Computed values

| crystal | space group | measured | theory | remark | result |
|---|---|---|---|---|---|
| CuPdSbS3 | P212121 | - | HSE | - | calculated smallest valence-to-conduction band separation at the same k-point 1.27 eV |
| Cd$_{2}$SnSiP$_{4}$ | I$\bar{4}$, no. 82 | - | HSE | - | calculated smallest valence-to-conduction band separation at the same k-point 1.98 eV; density 4.41 g/cm³; energy relative to competing phases 4 meV/atom |
| Al$_{2}$SbAs | I$\bar{4}$2d, no. 122 | - | HSE06+D3 | - | calculated smallest valence-to-conduction band separation at the same k-point 1.77 eV; calculated band gap including spin-orbit coupling 1.62 eV; density 4.17 g/cm³; energy relative to competing phases 17 meV/atom |
| barium metaniobate | Pmma, no. 51 | BaNb2O6 (phase not stated): density 5.44 g/cm³; BaNb2O6 (C2221): band gap 3.77 eV (powder, diffuse reflectance) | HSE | - | calculated smallest valence-to-conduction band separation at the same k-point 3.95 eV; calculated band gap including spin-orbit coupling 3.31 eV; density 5.53 g/cm³; energy relative to competing phases 35 meV/atom |
| HgBeS$_{2}$ | I$\bar{4}$2d, no. 122 | - | HSE06+D3 | - | calculated smallest valence-to-conduction band separation at the same k-point 2.65 eV; density 6.19 g/cm³; energy relative to competing phases 27 meV/atom |
| AuSe$_{2}$ | P2$_{1}$/c, no. 14 | - | HSE | - | calculated smallest valence-to-conduction band separation at the same k-point 1.26 eV; density 6.69 g/cm³; energy relative to competing phases 119 meV/atom |
| BaY$_{2}$PtO$_{5}$ | P4/mbm, no. 127 | - | HSE | - | calculated smallest valence-to-conduction band separation at the same k-point 4.09 eV; calculated band gap including spin-orbit coupling 3.83 eV |
| Mg$_{3}$ZnS$_{4}$ | Pmn2$_{1}$, no. 31 | - | r²SCAN+rVV10 | - | calculated smallest valence-to-conduction band separation at the same k-point 3.74 eV |
| Rb$_{3}$TbI$_{6}$ | C2, no. 5 | - | HSE | 4f levels left out | calculated smallest valence-to-conduction band separation at the same k-point 4.63 eV |
| CdZnS$_{2}$ | P$\bar{4}$m2, no. 115 | - | HSE | - | calculated smallest valence-to-conduction band separation at the same k-point 2.52 eV; calculated band gap including spin-orbit coupling 2.49 eV; density 4.45 g/cm³; energy relative to competing phases 18 meV/atom |
| wurtzite-stannite copper zinc silicon sulfide | - | smallest direct gap 3.32 eV (wurtz-stannite, 300 K) | HSE | - | calculated smallest valence-to-conduction band separation at the same k-point 2.67 eV |
| NdNiCl | P$\bar{3}$m1, no. 164 | - | HSE | 4f levels left out | calculated smallest valence-to-conduction band separation at the same k-point 0.56 eV |
| orthorhombic barium metaplumbate | - | BaPbO3 (perovskite, Pm-3m): density 8.3 g/cm³ | HSEsol | - | calculated smallest valence-to-conduction band separation at the same k-point 0.61 eV; calculated band gap including spin-orbit coupling 0.59 eV; density 8.63 g/cm³; energy relative to competing phases -27 meV/atom |
| CsCuHfSe$_{3}$ | Cmcm, no. 63 | band gap 1.2 eV (powder, diffuse reflectance) | HSE | - | calculated smallest valence-to-conduction band separation at the same k-point 1.17 eV |
| Bi2GeO5 | Cmc21 | Bi2GeO5 (orthorhombic, Cmc21): optical gap 3.35 eV (powder, nanostructure, from absorption edge near 370 nm, nanosheet microflowers, UV-vis diffuse reflectance) | HSE | - | calculated smallest valence-to-conduction band separation at the same k-point 3.86 eV |
| Mn$_{2}$V$_{3}$O$_{8}$ | P4$_{3}$32, no. 212 | - | r²SCAN+U | - | calculated smallest valence-to-conduction band separation at the same k-point 0.95 eV |